Simulation summary

Crystal, Symmetry, Case, measured, Functional, Remark, Result
strontium copper silver arsenide (Sr3CuAg2As3), "R32, no. 155", at 6 GPa, -, HSE06, without LO-TO splitting, highest phonon wavenumber at q = 0 (without LO–TO splitting) 247 cm⁻¹
Re5Ga intermetallic, "Cmmm, no. 65", +3% biaxial strain in the (100) plane, -, HSE06, -, V/N 15 Å³ per atom
NbRh2Al3 intermetallic, "P4/mmm, no. 123", -, -, PBEsol, -, formation energy per atom -0.8 eV/atom
chromium manganese cobalt silicide (CrMnCoSi), "F-43m, no. 216", -, -, r2SCAN, "doubtful: the run may have ended in a false, metastable or unconverged electronic or spin state", net spin moment 2.0 Bohr magnetons per atom
PdGeTe, "Pmn21, no. 31", -, -, HISS+SOC, -, density of states N(E) averaged over approximately E_F ± 0.2 eV 0.242 states/eV per atom
lithium vanadium osmium germanide (LiVOsGe), "F-43m, no. 216", -, -, r2SCAN, -, electron effective mass m* 0.59 m_0
indium gallium phosphide (InGa5P6), "P-4m2, no. 115", on the lattice of InGa5As6, -, HSEsol, -, calculated smallest direct gap 1.379 eV
Ni5SbTe2, "I4/mmm, no. 139", -, -, rVV10, -, V/N 18 Å³ per atom
LaMg2Cu2 intermetallic, "I4/mmm, no. 139", -, -, MACE-MPA-0 (machine-learned potential), -, bulk modulus K 47 GPa
strontium tantalum nitride (SrTaN2), "R-3m, no. 166", -, -, HISS, -, V/N 13 Å³ per atom
BaLaSi2Ge2, P-3m1, on the lattice of BaLaAl2Ge2, -, AM05, -, density of states N(E) averaged over approximately E_F ± 0.2 eV 0.532 states/eV per atom
Mo2Sn3Sb, Fmm2, -, -, PBEsol+DMFT, -, maximum long-time d-shell magnetic moment in the paramagnetic phase 0.125 Bohr magnetons; max. instantaneous d moment 1.734 Bohr magnetons; quasiparticle mass enhancement 1.119
TiHf2Se4Te2, "C2/m, no. 12", -, -, HSE06+D3(BJ), -, density of states N(E) averaged over approximately E_F ± 0.2 eV 0.129 states/eV per atom
PbCuSeTe, "Amm2, no. 38", -, -, HSE06, doubtful: it includes the strain energy of another functional's geometry, formation energy per atom -0.2 eV/atom
D019 SnFe3, "P63/mmc, no. 194", -1.2% biaxial strain in the (0001) plane, unstrained SnFe3 (P63/mmc): volume 13.98 Å³/atom (diffraction), HSE06, -, V/N 15 Å³ per atom
lead titanium oxide (PbTiO3), "P21/m, no. 11", -, "PbTiO3 (tetragonal, P4mm): highest zone-centre phonon 794 cm⁻¹ (single crystal, A1(LO3) mode, Raman)", r2SCAN, without LO-TO splitting, highest phonon wavenumber at q = 0 (without LO–TO splitting) 803 cm⁻¹
GeS2, P3121, -0.75% biaxial strain in the (0001) plane, -, PBEsol, -, strain energy 0.488 meV atom⁻¹; mean in-plane stress (negative in compression) -0.472 GPa
NaSe3, Imm2, -, -, r2SCAN, -, calculated density 4.038 g/cm³; mean nearest-neighbor separation 2.477 Å; lattice parameter along the a axis 3.638 Å; b lattice parameter 7.429 Å; c-axis length 7.908 Å; mean distance between the Se site and its first-shell neighbors 2.297 Å
Zn2Cd3SSe4, Imm2, "+1.5% biaxial strain in the (001) plane, other dimensions held", -, Stillinger-Weber (force field), -, softest optical mode frequency at q = 0 (negative if unstable) 65.65 cm⁻¹
ordered In0.5Ga0.5P0.5As0.5, "Pmm2, no. 25", -1.2% uniaxial strain along [001], -, PET-OMat-S+D3(BJ) (machine-learned potential), -, V/N 24 Å³ per atom
Zn3Ta2O8, Cmce, -, -, PET-OMAD-S (machine-learned potential), -, G_VRH 51.91 GPa; Hill-averaged Young's modulus 135.4 GPa; maximum zone-centre vibrational frequency of the computational cell 855.8 cm⁻¹; polycrystalline Poisson's ratio ν (Hill average) 0.304; polycrystalline longitudinal sound velocity 5.047 km s⁻¹; polycrystalline transverse sound velocity 2.677 km s⁻¹
barium gold aluminum germanide (BaAuAlGe2), "I4mm, no. 107", -, -, r2SCAN, -, electrical resistivity at 300 K 15 micro-ohm cm
Nb6Cu3Ag intermetallic, "Amm2, no. 38", "-2.25% biaxial strain in the (010) plane, other dimensions held", -, r2SCAN, -, density of states N(E) averaged over approximately E_F ± 0.2 eV 0.552 states/eV per atom; mean in-plane stress (negative in compression) -9.853 GPa
silver zinc chloride (Ag2ZnCl4), "I-4, no. 82", -, -, PET-OMAD-S (machine-learned potential), -, elastic constant C44 5.49 GPa; polycrystalline Poisson's ratio ν (Hill average) 0.325; polycrystalline longitudinal sound velocity 2.242 km s⁻¹; polycrystalline transverse sound velocity 1.143 km s⁻¹; Debye temperature derived from elastic moduli 130.5 K
NbMo intermetallic, "Cmmm, no. 65", -, -, PBEsol, -, bulk modulus K 233 GPa
ordered Al0.25Ga0.75P, "P3m1, no. 156", -, -, PET-MAD-S 1.6+D3(BJ) (machine-learned potential), without LO-TO splitting, highest phonon wavenumber at q = 0 (without LO–TO splitting) 459 cm⁻¹
AlGa2CuSc3Ge2, "Amm2, no. 38", -, -, r2SCAN+SOC, -, density of states N(E) averaged over approximately E_F ± 0.2 eV 0.429 states/eV per atom
magnesium zirconium oxide (Mg2Zr3O8), "C2/m, no. 12", -, -, r2SCAN, doubtful, electron effective mass m* 1.33 m_0
Zn2SiO4, "I-42m, no. 121", -, "Zn2SiO4 (willemite, R-3): refractive index 1.691 (at 589 nm), size of the birefringence 0.03 (at 589 nm)", PBEsol, -, n_∞ (orientational average) 1.813; n_e − n_o -0.009
TaAu intermetallic, "P4/nmm, no. 129", -, -, r2SCAN, -, density of states N(E) averaged over approximately E_F ± 0.2 eV 0.706 states/eV per atom; mean Fermi velocity ⟨v_F⟩ 5.526 10⁵ m/s
Y2HfN3, P-3m1, -, -, PBEsol, -, electrical resistivity at 300 K 14 micro-ohm cm
V2Nb2CN3, "Pm, no. 6", -, -, PBEsol, -, softest optical mode frequency at q = 0 (negative if unstable) 109.4 cm⁻¹